Simulation summary

vdW-DF2 gives In₂NiPd (space group P4/mmm, no. 123) a calculated band-gap energy of 0.00 eV. PBEsol predicts that AuKPRb (space group P2₁/m, no. 11) has an electron effective mass of 0.29 m0. HISS predicts that CsRbNaAlH6 (space group F-43m) (-1% biaxial strain in the (001) plane) has a calculated band-gap energy of 3.80 eV. AM05 predicts that CsKRb2Mg4Bi4 (space group I4mm) has a calculated band-gap energy of 0.40 eV. HSE06 predicts that Mn₃V (space group Pm-3m, no. 221) has a volume per atom of 11.0 Å³/atom. SOGGA gives Al₄Cu₂IrPt (space group P3m1, no. 156) a volume per atom of 14.4 Å³/atom. r2SCAN predicts that Ca₃Li₂Sr (space group P4mm, no. 99) (on the lattice of SrCa3Zn2) has a ρph(300 K) in the ab plane of 15.34 μΩ·cm, a ρc (phonon-limited, 300 K) of 15.29 μΩ·cm, a λe-ph of 0.212 and a mean free path of electrons at 300 K of 13.04 nm. HSE06 gives PbMg4SeTe4 (space group I4/mmm) (at 6 GPa) a calculated minimum direct energy gap of 1.297 eV. PET-OMat-S (machine-learned potential) gives Zr2Zn2Sn (space group Cmmm) a volume per atom of 19.2 Å³/atom. PBEsol gives Rb6Te2SeS (space group P3) a direction-averaged hole mass mh (harmonic mean) of 1.455 m0, a G_VRH of 8.38 GPa, a Young's modulus (Voigt–Reuss–Hill average) of 21.25 GPa, a stiffness matrix element C11 of 25.55 GPa and a stiffness matrix element C12 of 10.82 GPa. LDA gives Ag₈Pd (space group I4/mmm, no. 139) a volume per atom of 15.8 Å³/atom. r2SCAN+D3(BJ) gives MgVI4 (space group R-3m) a volume per atom of 33.4 Å³/atom. HSEsol predicts that Ge₃Sn (space group P3m1, no. 156) has a calculated band-gap energy of 0.00 eV. HSEsol predicts that Al₂CuW (space group P4/mmm, no. 123) has a density of states N(E) averaged over approximately EF ± 0.2 eV of 0.464 states/eV per atom and a mean Fermi speed of 5.640 10⁵ m/s. r2SCAN gives Al₂AsIn₂PSb₂ (space group Fmm2, no. 42) a lowest optical phonon frequency at Γ (imaginary shown as negative) of 63.83 cm^-1. HSE06 predicts that Ti2InZn (space group P4/mmm) has a density of states N(E) averaged over approximately EF ± 0.2 eV of 0.818 states/eV per atom and a mean Fermi speed of 3.031 10⁵ m/s. HSE06 predicts that trirutile NiO₆Ta₂ has a highest spin moment of any atom of 1.758 Bohr magnetons. As measured, it has an ordered moment of 1.6 μB (for Ni, 1.5 K, neutron powder diffraction). MACE-MPA-0 (machine-learned potential) gives MgPbSe₆Sn₄ (space group P2/m, no. 10) a volume per atom of 27.2 Å³/atom. PBEsol gives HfO2 (space group Pbcn) (remark: without LO-TO splitting) an ω_max(Γ) of 773 cm^-1. Experiment gives HfO2 (P21/c) a highest zone-centre phonon of 773 cm⁻¹ (Raman scattering). PBEsol gives MoNi₂Pt (space group I4/mmm, no. 139) (remark: without LO-TO splitting) an ω_max(Γ) of 244 cm^-1. HSE06 predicts that Pb4ZnS4Se (space group R3m) has a calculated minimum direct energy gap of 1.261 eV. PBEsol predicts that MgSSeZn (space group P1, no. 1) (+2.4% biaxial strain in the (001) plane, other dimensions held) has a lowest optical phonon frequency at Γ (imaginary shown as negative) of 60.62 cm^-1, an average high-frequency dielectric constant of 5.907 and a zero-frequency electronic refractive index (directional average) of 2.430. LDA gives ClCsF (space group I4/mmm, no. 139) an electron effective mass of 1.98 m0. r2SCAN gives Ga2AlP2As (space group Imm2) a volume per atom of 21.1 Å³/atom.